{"compound": "rock-salt CdS", "space_group": "Fm-3m", "experimental value": "CdS (F-43m): volume = 24.81 Å³/atom (diffraction)", "method": "PBE+D3", "volume [Å³ per atom]": 20.1}